{"compound": "yttrium palladium silicide Y₃Pd₂Si₃", "space_group": "P2₁/m, no. 11", "system": "substitutional Zr on the Y site (15-fold site), 1 in every 12 substituted", "method": "r²SCAN", "cell parameter a [Å]": 4.251, "length of lattice vector b [Å]": 14.08, "unit cell dimension c [Å]": 5.606, "average bond length at the dopant site (15 nearest neighbors) [Å]": 3.249, "change in cell volume per atom [%]": -1.200}
{"compound": "Ag₂GeSSe₂", "space_group": "Cmc2₁, no. 36", "system": "(010) surface, 7.1 Å thick", "method": "GGA-PBEsol", "surface energy per unit area [J m-2]": 0.18}
{"compound": "lutetium oxybromide", "space_group": "R3̄m, no. 166", "method": "rVV10", "theoretical bandgap [eV]": 3.59}
{"compound": "titanium nickel silicide TiNi₃Si₈", "space_group": "R3̄m, no. 166", "system": "substitutional Co on the Ni site (site 2 of 2), 1 in every 12 substituted", "method": "LDA", "average DOS within approximately ±0.4 eV of the Fermi level [states/eV per atom]": 0.380}
{"compound": "CaZn₁₁ intermetallic", "space_group": "I4₁/amd, no. 141", "system": "substitutional Mg on the Zn site (site 1 of 3), 1 in every 22 substituted", "method": "r²SCAN", "ΔE_sub [eV]": -0.29}
{"compound": "Ti5Ru4Cu", "space_group": "P4/m", "system": "(110) surface, 14.4 Å film", "method": "r2SCAN+SOC", "average DOS within approximately ±0.2 eV of the Fermi level [states/eV per atom]": 0.689}
{"compound": "Sc₄AgIn₂Ga intermetallic", "space_group": "R3̄m, no. 166", "method": "GGA-PBEsol", "average DOS within approximately ±0.2 eV of the Fermi level [states/eV per atom]": 0.918, "modulus of rigidity (Hill average) [GPa]": 28.09, "Young's modulus (Voigt–Reuss–Hill average) [GPa]": 75.58, "single-crystal elastic constant C11 [GPa]": 143.4, "single-crystal elastic constant C12 [GPa]": 58.86, "single-crystal elastic constant C13 [GPa]": 41.81}
{"compound": "In2AsSb", "space_group": "Pm", "system": "P substituting for Sb (site 3 of 3), 1 in 6", "method": "LDA", "theoretical E_LUMO − E_HOMO [eV]": 0.000}
{"compound": "Zr₄CoNi intermetallic", "space_group": "I422, no. 97", "system": "neutral Co antisite on the Ni site, 24-atom simulation cell, with respect to the elemental phases", "method": "HSE", "remark": "doubtful: it includes the strain energy of another functional's geometry", "defect formation enthalpy ΔH_f [eV]": 0.77}
{"compound": "MoSi2-type Au₂Al", "method": "r²SCAN", "ΔH_f [eV per atom]": -0.31, "experiment": "Au2Al (γ): formation enthalpy -104.7 kJ/mol"}
{"compound": "indium aluminum telluride In₂AlTe₃", "space_group": "C2/m, no. 12", "method": "rev-vdW-DF2", "atomic volume [Å^3/atom]": 34.1}
{"compound": "2H-niobium disulphide", "space_group": "P6₃/mmc, no. 194", "system": "substitutional Ge on the S site, 25% Ge-doped", "method": "HSE", "average DOS within approximately ±0.4 eV of the Fermi level [states/eV per atom]": 0.404}
{"compound": "ZrPt₂S₂Te₄", "space_group": "P3m1, no. 156", "system": "neutral vacant S site (site 2 of 2), 36-atom simulation cell, with respect to the elemental phases", "method": "rev-vdW-DF2", "defect formation enthalpy ΔH_f [eV]": 1.53}
{"compound": "SrPdZnGa₂ intermetallic", "space_group": "I4̄m2, no. 119", "system": "(100) surface, 6.6 Å thick", "method": "r²SCAN", "average distance from each atom to its closest neighbor [Å]": 2.637, "distance between the top and bottom atomic planes of the slab [Å]": 4.605, "minimum distance between any two atoms [Å]": 2.451}
{"compound": "Zr₃Ir intermetallic", "space_group": "Pm3̄n, no. 223", "method": "HSE", "theoretical bandgap [eV]": 0.00, "experiment": "Zr3Ir (I-42m): band gap 0 eV (a metal, no gap)"}
{"compound": "Ta₂Ru₅Co intermetallic", "space_group": "P4/mmm, no. 123", "method": "r²SCAN", "cell parameter a [Å]": 3.842, "unit cell dimension c [Å]": 7.630}
{"compound": "Cd₄ZnS₃Se₂", "space_group": "Cm, no. 8", "system": "(010) surface, 6.2 Å thick", "method": "GGA-PBEsol", "surface energy per unit area [J m-2]": 0.41}
{"compound": "gallium germanide Ga₅Ge", "space_group": "Cmmm, no. 65", "system": "(010) surface, 17.9 Å thick", "method": "HSE", "remark": "doubtful: it includes the strain energy of another functional's geometry", "surface energy per unit area [J m-2]": 0.58}
{"compound": "CoNi₂Cu intermetallic", "space_group": "P4/mmm, no. 123", "method": "HSE12s", "remark": "doubtful: the cells may be in different spin or electronic states, so their differences needn't come from the stated change", "magnetization M [μB per atom]": 0.96}
{"compound": "MgHf₂Pt₄Zn intermetallic", "space_group": "R3̄m, no. 166", "system": "(101̄0) surface, 6.5 Å thick", "method": "GGA-PBEsol", "average DOS within approximately ±0.2 eV of the Fermi level [states/eV per atom]": 0.500}
{"compound": "Sn₃Ge₈C₃", "space_group": "Cm, no. 8", "system": "neutral native Ge interstitial, 42-atom simulation cell, with respect to the elemental phases", "method": "PET-OMat-S (machine-learned potential)", "defect formation enthalpy ΔH_f [eV]": 1.25}
{"compound": "scandium selenide Sc₂Se", "space_group": "Pnma, no. 62", "system": "(100) surface, 10.8 Å thick", "method": "r²SCAN", "average distance from each atom to its closest neighbor [Å]": 2.718, "distance between the top and bottom atomic planes of the slab [Å]": 9.863, "minimum distance between any two atoms [Å]": 2.670}
{"compound": "Li₂TeF₆", "space_group": "P3̄1m, no. 162", "system": "(101̄0) surface, 13.1 Å thick", "method": "GGA-PBEsol", "ionization energy [eV]": 6.42}
{"compound": "In2ZrI6", "space_group": "R-3", "system": "sheet, 2 layers", "method": "rVV10", "ionization energy [eV]": 5.74}
{"compound": "zirconium titanium niobium nitride Zr₂Ti₃NbN₆", "space_group": "P3m1, no. 156", "system": "neutral Nb antisite on the Zr site (site 2 of 2), 48-atom simulation cell, with respect to the elemental phases", "method": "r2SCAN+D3(BJ)-ATM", "defect formation enthalpy ΔH_f [eV]": 1.30}
{"compound": "SnGe₅Te₆", "space_group": "Cm, no. 8", "system": "substitutional In on the Ge site (site 4 of 5), 1 in every 15 substituted", "method": "HSE", "theoretical largest energy gap near the Fermi level [eV]": 0.353, "theoretical E_LUMO − E_HOMO [eV]": 0.000}
{"compound": "Cd₂ZnSeSTe", "space_group": "Cm, no. 8", "method": "MACE-MPA-0 (machine-learned potential)", "K_0 [GPa]": 41}
{"compound": "titanium aluminide", "space_group": "Pmma, no. 51", "system": "substitutional Hf on the Ti site (next to 6 Al and 6 Ti), 1 in every 16 substituted", "method": "HSE", "average DOS within approximately ±0.4 eV of the Fermi level [states/eV per atom]": 0.703}
{"compound": "Y3Ni2Zn", "space_group": "P4/mmm", "system": "(101) surface, 9.7 Å film", "method": "HSE", "average DOS within approximately ±0.2 eV of the Fermi level [states/eV per atom]": 0.461}
{"compound": "Sn₂SiGe₂", "space_group": "P1, no. 1", "system": "neutral native Sn interstitial, supercell of 30 atoms", "method": "GGA-PBEsol", "largest host-atom relaxation distance [Å]": 1.850}
{"compound": "SnSi₃C₂Ge₂", "space_group": "P3m1, no. 156", "system": "neutral Ge antisite on the Si site (site 1 of 6), 48-atom simulation cell, with respect to the elemental phases", "method": "r²SCAN", "defect formation enthalpy ΔH_f [eV]": 0.52}
{"compound": "tetragonal spinel GeCu₂O₄", "system": "substitutional Ga on the Ge site, 1 in every 4 substituted", "method": "GGA-PBEsol", "remark": "doubtful: it relaxed to a cell whose proportions differ from the given one's by over 8%", "net spin magnetization integrated over the cell [Bohr magnetons]": 0.000, "largest on-site spin moment [Bohr magnetons]": 0.464}